DFT results

Calculations on calcite-type SrCO3 (uniaxial strain ∥ [1-100]: -3%) with DFT (PBEsol) yield a calculated band gap of 4.65 eV. Calculations on Y2InGaO6 [P-6m2] (+2% uniaxial strain along [1-100]) with r2SCAN meta-GGA yield a calculated band gap of 2.85 eV. Calculations on rhombohedral Li8VO6 [R-3] (at 2.5 GPa) with DFT (PBEsol) yield a calculated band gap of 0.00 eV. Experimentally, GaN (P63mc) has a band gap of 3.45 eV (wurtzite, 298 K). With GW (G₀W₀@PBE), we obtain for wurtzite GaN [P63mc] a calculated band gap of 3.27 eV. Experiment gives unstrained Mg2SiO4 (forsterite, Pnma) a band gap of 8.7 eV (300 K, normal-incidence specular reflectance). Calculations on forsterite (Mg2SiO4) (uniaxial strain ∥ [100]: +1.6%) with r²SCAN+rVV10 yield a calculated band gap of 5.58 eV. Calculations on hexagonal GaAl2BN4 [P-6m2] (at 2 GPa) with vdW-DF2 yield a calculated band gap of 2.23 eV. With HSE06@PBE, we obtain for Zn3S2Se [Cc] a calculated band gap of 3.21 eV. With r2SCAN meta-GGA, we obtain for orthorhombic TiPtSiGe [Pmn21] (uniaxial strain ∥ [100]: +3%) a calculated band gap of 0.00 eV. Calculations on orthorhombic Ti3NiSi8 [Cmmm] with DFT (PBEsol) yield a calculated band gap of 0.00 eV. Experiment gives In0.5Ga0.5N (alloy, wurtzite, P63mc) a band gap of 1.75 eV (film, 295 K, optical absorption). Calculations on rhombohedral ordered In0.5Ga0.5N [R3m] with GW (G₀W₀@PBE) yield a calculated band gap of 0.81 eV. Calculations on cubic CaZrO3 [Pm-3m] with PBE0@PBE yield a calculated band gap of 5.95 eV. With PW91, we obtain for a two-dimensional (2D) nanosheet of MoTe2 (uniaxially strained in-plane by +4.5%, normal to a shortest lattice vector) a calculated band gap of 1.06 eV.